DFT results

[BLYP] Li2AgIn (F-43m): electronic density of states near the Fermi level (within about 0.4 eV) = 0.339 states/eV per atom
[DFT-PBEsol] KAgSb2S4 (C2), (100) surface, 6.8 Å film: electron affinity (EA) = 3.28 eV
[DFT-PBEsol] (112̄0) Cu₂CoRu surface (P3m1), 3.9 Å film: magnetic moment per atom = 0.52 μB/atom
[revPBE+D3(BJ)] gamma-gallium selenide, neutral Ga-on-Se antisite defect (Ga_Se) (site 1 of 2), under +2% of biaxial strain in the (0001) plane, 28-atom cell: calculated largest gap near E_F = 0.896 eV, calculated occupied-unoccupied gap = 0.000 eV [measured: undoped GaSe (R3m): band gap 2.0 eV]